formula  space group  case  method  remark  highest zone-center phonon [cm-1]  experimental value
Al4PAs3  P3m1  -  GFN1-xTB (tight binding)  without LO-TO splitting  413  -
KNaRb2Se2  P4mm, tetragonal  -  GGA-PBEsol  without LO-TO splitting  183  -
BeSnSSe  P3m1, trigonal  -  GGA-PBEsol  without LO-TO splitting  578  -
MgAg2SnS4  I-42m, tetragonal  -  r²SCAN  without LO-TO splitting  341  -
CdHg2Zn2Se5  Imm2  -  GGA-PBEsol  without LO-TO splitting  210  -
In2CdF4  I4/mmm, tetragonal  +3.6% biaxial (001) strain at constant perpendicular cell length  LDA  without LO-TO splitting  363  -
CaNiN  P42/mmc, tetragonal  -  HSE12s  without LO-TO splitting  859  -
SrAgBi  P63mc  on the lattice of CaAgBi  GGA-PBEsol  without LO-TO splitting  159  -
ordered CaSe0.5Te0.5  P4/mmm, tetragonal  -  r²SCAN  without LO-TO splitting  212  -
LaFBr2  P63/mmc  +0.75% uniaxial strain along [11-20]  PBEsol+D3(BJ)  doubtful: it relaxed to a cell whose proportions differ from the given one's by over 8%; without LO-TO splitting  339  -
LuWO4  P2/c  at 20 GPa  r²SCAN  without LO-TO splitting  906  -
rocksalt CsBr  Fm-3m, cubic  -  GGA-PBEsol  without LO-TO splitting  73  CsBr (Pm-3m): highest zone-centre phonon 76.39 cm⁻¹ (measured phonon dispersion)
InAl3AsSb3  R3m, rhombohedral  with the lattice vectors of InAl3PSb3  GGA-PBEsol  without LO-TO splitting  339  -
GeSiO4  Cmmm  -  PET-OMAD-S (machine-learned potential)  without LO-TO splitting  862  -
Cs6Te2SeS  P3, trigonal  -  PET-MAD-S 1.6 (machine-learned potential)  without LO-TO splitting  378  -
RaAlInTe4  I222  +2.4% uniaxial strain along [100]  GGA-PBEsol  without LO-TO splitting  299  -